DFT results

PBEsol gives Ca2SbPSe6 (Fm-3m) an electronic density of states near the Fermi level (within about 0.2 eV) of 0.680 states/eV per atom. PBEsol gives BaSc₂ZrS₄ (C2/m) (ε_biax = +0.75% in the (001) plane) an electronic density of states near the Fermi level (within about 0.2 eV) of 0.407 states/eV per atom. LDA predicts that hexagonal MnFeP (P-62m) has an electronic density of states near the Fermi level (within about 0.2 eV) of 0.585 states/eV per atom, a spin polarization near the Fermi level of -61.81 % and a maximum spin magnetic moment on a single atom of 2.944 μB. In experiments on MnFeP (Pnma), the ordered moment is 2.6 μB (for Mn). TPSS predicts that YTiO₃ (Pm3̄m) (lattice fixed to that of YAlO₃) has an electronic density of states near the Fermi level (within about 0.2 eV) of 0.310 states/eV per atom. PBE gives VSi2 (I4/mmm) an electronic density of states near the Fermi level (within about 0.2 eV) of 0.404 states/eV per atom. PBEsol predicts that Fe₃MnPtNi (P4mm) (-2.25% biaxial strain in (001), no Poisson relaxation) (remark: doubtful) has an electronic density of states near the Fermi level (within about 0.2 eV) of 0.890 states/eV per atom, a spin polarization near the Fermi level of 3.92 %, a maximum spin magnetic moment on a single atom of 2.536 μB, a strain energy of 20.01 meV per atom and a half-trace of the in-plane stress tensor (compression negative) of -12.80 GPa. LDA gives InAuNiSn (P3m1) an electronic density of states near the Fermi level (within about 0.2 eV) of 0.503 states/eV per atom and an average Fermi velocity of 7.607 10⁵ m/s. PBEsol+D3 predicts that a two-dimensional (2D) nanosheet of SnTe₂ has an electronic density of states near the Fermi level (within about 0.2 eV) of 0.484 states/eV per atom. PBEsol predicts that a two-dimensional (2D) nanosheet of ordered TiTe₁.₅S₀.₅ (both in-plane lattice constants changed by -1.5%) has an electronic density of states near the Fermi level (within about 0.2 eV) of 0.664 states/eV per atom, a strain energy of 3.649 meV per atom and an average in-plane stress (tensile positive) of -1.170 N/m. PBEsol gives Pt₃PdGeSi₃ (Pm) (under uniaxial strain of -1.2% in the [010] direction) an electronic density of states near the Fermi level (within about 0.2 eV) of 0.239 states/eV per atom, a strain energy of 0.872 meV per atom and a uniaxial tensile stress (negative in compression) of -1.482 GPa. PBE gives NbOsO₄ (Cmmm) ([100] axis strained by +2%, remaining dimensions unchanged) an electronic density of states near the Fermi level (within about 0.2 eV) of 0.510 states/eV per atom, a strain energy of 7.991 meV per atom and a uniaxial tensile stress (negative in compression) of 10.78 GPa. PBEsol gives α-NbPd₃ (ε_biax = -1.2% in the (100) plane) an electronic density of states near the Fermi level (within about 0.2 eV) of 0.463 states/eV per atom, an average Fermi velocity of 4.588 10⁵ m/s, a strain energy of 4.070 meV per atom and a half-trace of the in-plane stress tensor (compression negative) of -3.538 GPa. PBE gives AgGa₂ (P4/mmm) an electronic density of states near the Fermi level (within about 0.2 eV) of 0.343 states/eV per atom and an average Fermi velocity of 9.685 10⁵ m/s. PBEsol predicts that FeCoO₂ (P4/mmm) (ε_biax = +0.75% in the (001) plane) (remark: not the ground state) has an electronic density of states near the Fermi level (within about 0.2 eV) of 0.918 states/eV per atom, an average Fermi velocity of 1.422 10⁵ m/s, a spin polarization near the Fermi level of -75.90 %, a maximum spin magnetic moment on a single atom of 3.697 μB, a strain energy of 0.926 meV per atom and a half-trace of the in-plane stress tensor (compression negative) of 2.171 GPa. PW91 predicts that NbRu (R3̄m) has an electronic density of states near the Fermi level (within about 0.2 eV) of 1.309 states/eV per atom and an average Fermi velocity of 4.110 10⁵ m/s. r2SCAN+rVV10 predicts that ZrSSe (P6̄m2) (remark: doubtful) has an electronic density of states near the Fermi level (within about 0.2 eV) of 0.134 states/eV per atom. LDA predicts that TaSe2 (R-3m) has an electronic density of states near the Fermi level (within about 0.2 eV) of 0.511 states/eV per atom and an average Fermi velocity of 5.510 10⁵ m/s. PBE+D3 predicts that Au₃CuSn₄ (P2/m) (ε_biax = -0.8% in the (010) plane) has an electronic density of states near the Fermi level (within about 0.2 eV) of 0.336 states/eV per atom. r2SCAN predicts that LiPd₂Sn (Fm3̄m) has an electronic density of states near the Fermi level (within about 0.2 eV) of 0.375 states/eV per atom, an average Fermi velocity of 9.274 10⁵ m/s, a polycrystalline shear modulus in the Voigt-Reuss-Hill approximation of 25.66 GPa, a Young's modulus (Voigt–Reuss–Hill average) of 71.82 GPa, a C11 of 127.4 GPa and a C12 of 115.0 GPa. rSCAN gives Hf2CN (R-3m) (+1% uniaxial strain along [100]) an electronic density of states near the Fermi level (within about 0.2 eV) of 0.215 states/eV per atom and an average Fermi velocity of 9.245 10⁵ m/s. r2SCAN+rVV10 gives NaGaS2 (P-6m2) an electronic density of states near the Fermi level (within about 0.2 eV) of 0.594 states/eV per atom. PBE gives BaMnPBi (I4/mmm) (under uniaxial strain of -1.5% in the [001] direction) (remark: not the ground state) an electronic density of states near the Fermi level (within about 0.2 eV) of 0.673 states/eV per atom, a spin polarization near the Fermi level of -14.59 %, a maximum spin magnetic moment on a single atom of 3.392 μB, a strain energy of 1.315 meV per atom and a uniaxial tensile stress (negative in compression) of -0.885 GPa. PBE gives PbZr₂CGe₂ (I4̄m2) (lattice fixed to that of SnZr₂CGe₂) (remark: doubtful) an electronic density of states near the Fermi level (within about 0.2 eV) of 0.406 states/eV per atom. PBE predicts that alpha-Zr (P6₃/mmc) (ε_biax = -3% in the (101̄0) plane) has an electronic density of states near the Fermi level (within about 0.2 eV) of 1.102 states/eV per atom, a strain energy of 20.32 meV per atom and a half-trace of the in-plane stress tensor (compression negative) of -4.416 GPa. rSCAN gives Ru₂Rh (Cmcm) (ε_biax = -1% in the (100) plane) an electronic density of states near the Fermi level (within about 0.2 eV) of 0.809 states/eV per atom. r2SCAN predicts that Hf₂W₂C₃ (R3̄m) has an electronic density of states near the Fermi level (within about 0.2 eV) of 0.494 states/eV per atom. TPSS gives RbTl₂Bi (Fm3̄m) an electronic density of states near the Fermi level (within about 0.2 eV) of 0.176 states/eV per atom and an average Fermi velocity of 5.705 10⁵ m/s. WC gives Ru₂P (P6̄2m) an electronic density of states near the Fermi level (within about 0.2 eV) of 0.924 states/eV per atom. LDA gives HfTa3Si4 (Pmmm) an electronic density of states near the Fermi level (within about 0.2 eV) of 0.427 states/eV per atom. PBE predicts that rock-salt LaTe (Fm3̄m) has an electronic density of states near the Fermi level (within about 0.2 eV) of 0.727 states/eV per atom, an average Fermi velocity of 6.134 10⁵ m/s, a direction-averaged Drude plasma frequency of 4.799 eV and a bulk resistivity × MFP, directional mean of 13.93 10⁻¹⁶ Ω m². PBE predicts that Ag₅InSn₂ (Pmm2) has an electronic density of states near the Fermi level (within about 0.2 eV) of 0.288 states/eV per atom. r2SCAN predicts that Ta₂Nb₂CN₃ (I4/mmm) has an electronic density of states near the Fermi level (within about 0.2 eV) of 0.451 states/eV per atom.